Simulation summary

Crystal & Symmetry & System & Theory & Remark & Result & measured \\
\hline
orthorhombic Al$_2$Se$_3$ (dialuminum triselenide) & Pna2$_1$, #33 & - & evGW0@r²SCAN & - & calculated smallest direct gap 2.126 eV & Al2Se3 (defect wurtzite, P63mc): band gap 3.1 eV (300 K) \\
orthorhombic GaAlPAs & Pmm2, #25 & - & DFT-HSE06 & - & calculated smallest direct gap 2.174 eV & - \\
MgHg2F6 & P-31m & - & DD-r²SCANH & - & calculated smallest direct gap 5.929 eV & - \\
cubic calcium zirconium lead oxide CaZrPb$_2$O$_6$ & F$\bar{4}$3m, #216 & keeping the CaTiPb$_2$O$_6$ lattice & DFT-r2SCAN & - & calculated smallest direct gap 3.719 eV & - \\
monoclinic Li$_4$Nb$_4$SO$_7$ & Cm, #8 & (001) in-plane biaxial strain of +2.25% & DFT-PBEsol & - & calculated smallest direct gap 1.414 eV & - \\
rhombohedral Bi$_4$O$_3$Te$_3$ & R3m, #160 & - & DFT-HSE06 & - & calculated smallest direct gap 1.153 eV & - \\
alpha-carbon monoxide & - & -2.4% strain applied along the [001] axis & DD-RSH-CAM & doubtful: the cells may differ in a second way, such as a distortion that only some of them made, so their differences needn't come from the stated change & calculated smallest direct gap 12.93 eV & - \\
C18H4Cl4As4S4 & P-1 & -3% uniaxial strain along [001] & HSE06+D3(BJ) & - & calculated smallest direct gap 1.475 eV & - \\
orthorhombic LiAgAl$_2$Sn$_2$Se$_8$ & Imm2, #44 & +1.5% [001] uniaxial strain, lateral dimensions fixed & DFT-HSE06 & - & calculated smallest direct gap 0.867 eV; median energy of the optical transitions 5.280 eV & - \\
wurtzite cadmium(II) selenide & P6$_3$mc, #186 & - & OFR2 & - & calculated smallest direct gap 0.809 eV & band gap 1.75 eV (n-type) \\
orthorhombic LaSO & Cmce, #64 & - & mBEEF & - & calculated smallest direct gap 2.561 eV & - \\
orthorhombic Na$_3$TaSe$_3$Te & Cmc2$_1$, #36 & - & WC & - & calculated smallest direct gap 1.226 eV & - \\
monoclinic hafnium zirconium molybdenum oxide HfZrMo$_4$O$_{16}$ & C2/m, #12 & +3% strain applied along the [100] axis & DD-r²SCANH & - & calculated smallest direct gap 5.480 eV & - \\
monoclinic Pb$_3$CdSeTe$_3$ & Cm, #8 & at 6 gigapascals & DFT-r2SCAN & - & calculated smallest direct gap 1.093 eV & - \\
orthorhombic hafnium zirconium oxide Hf$_3$ZrO$_8$ & Amm2, #38 & (001) in-plane biaxial strain of +2% & HISS & - & calculated smallest direct gap 6.720 eV & - \\
tetragonal BaTiO3 & P4mm & +2.4% uniaxial strain along [110] & GW (G0W0@PBE) & - & calculated smallest direct gap 3.379 eV & unstrained BaTiO3 (tetragonal, P4mm): smallest direct gap 3.05 eV (single crystal, 298 K, from k^2 extrapolation, optical absorption edge) \\
tetragonal mercury magnesium sulfide Hg$_2$Mg$_5$S$_7$ & I$\bar{4}$m2, #119 & - & DD-r²SCANH+SOC & - & calculated smallest direct gap 2.685 eV & - \\
orthorhombic Cd$_2$Pb$_2$SeTe$_3$ & Fmm2, #42 & - & DFT-HSE06 & - & calculated smallest direct gap 1.305 eV & - \\
orthorhombic Sr$_2$Ca$_2$SiGe & Imma, #74 & (001) in-plane biaxial strain of +1.5% & GLLB-SC & - & calculated smallest direct gap 1.608 eV & - \\
brannerite-type cadmium metavanadate & - & - & B3LYP & - & calculated smallest direct gap 3.852 eV & - \\
orthorhombic Al$_2$O$_3$ (aluminium oxide) & Pbcn, #60 & - & PBE0 & - & calculated smallest direct gap 8.299 eV & Al2O3 (sapphire, R-3c): band gap 9.0 eV (300 K) \\
hexagonal magnesium tungsten nitride MgWN$_2$ & P6$_3$/mmc, #194 & under biaxial strain of +2% in the (0001) plane, other dimensions fixed & DFT-PBEsol & - & calculated smallest direct gap 1.630 eV & - \\
Mg3Nb6O11 & P-3m1 & -2.25% biaxial strain in the (0001) plane & MN12-SX & - & calculated smallest direct gap 1.768 eV & - \\
C10H6Cl2N2O4 & P-1 & -1% biaxial strain in the (001) plane & HSE06+D3(BJ) & - & calculated smallest direct gap 2.436 eV; energy relative to the unstrained cell 0.231 meV/atom; mean in-plane stress, positive in tension -0.273 GPa & - \\
rhombohedral Y$_2$C$_3$N$_6$ & R$\bar{3}$c, #167 & (0001) in-plane biaxial strain of +2.4% & DFT-HSE06 & - & calculated smallest direct gap 5.317 eV; energy relative to the unstrained cell 5.289 meV/atom; mean in-plane stress, positive in tension 2.288 GPa & - \\
Ga6AlBN4As4 & P1 & -1.5% biaxial strain in the (001) plane & DFT-HSE06 & - & calculated smallest direct gap 0.313 eV & - \\
monoclinic hafnium tin selenide Hf$_2$SnSe$_6$ & C2/m, #12 & - & DFT-HSE06 & - & calculated smallest direct gap 1.521 eV & - \\
tetragonal Sr$_2$TaNbN$_2$O$_4$ & P4cc, #103 & at 5 gigapascals & DD-RSH-CAM & - & calculated smallest direct gap 3.275 eV & - \\
monoclinic Mg$_2$P$_2$O$_7$ (dimagnesium diphosphate) & P2$_1$/c, #14 & - & MS1 & - & calculated smallest direct gap 6.588 eV & - \\
orthorhombic AgAlSe$_2$ (silver aluminum diselenide) & Ama2, #40 & - & GW (G0W0@HSE06) & - & calculated smallest direct gap 0.869 eV & AgAlSe2 (I-42d): band gap 2.55 eV \\
cubic NiZnC$_6$N$_6$ & Fm$\bar{3}$m, #225 & - & DFT-HSE06 & - & calculated smallest direct gap 5.226 eV; hole mass (harmonic mean over directions) 1.330 m_e & - \\
orthorhombic scandium indium yttrium nitride ScIn$_2$YN$_4$ & Pmm2, #25 & keeping the ScGa$_2$YN$_4$ lattice & r²SCAN50 & - & calculated smallest direct gap 6.014 eV & - \\